Benchmark for cubic K2SeBr6 (Fm-3m)

### Volume
| source | value | notes |
|---|---|---|
| revPBE | 37.44 Å³/atom | calculated |
| PET-MAD-S 1.6 (machine-learned potential) | 32.12 Å³/atom | calculated |
| GGA-PBE | 33.77 Å³/atom | calculated |
| vdW-DF-cx | 31.34 Å³/atom | calculated |
| PBE+D3(BJ) | 31.21 Å³/atom | calculated |
| experiment | 30.91 Å³/atom | diffraction |

### Lattice constant a
| source | value | notes |
|---|---|---|
| GGA-PBE | 10.67 Å | calculated |
| experiment | 10.38 Å | K2PtCl6 type (J1_1) |
| experiment | 10.36 Å | K2PtCl6 type |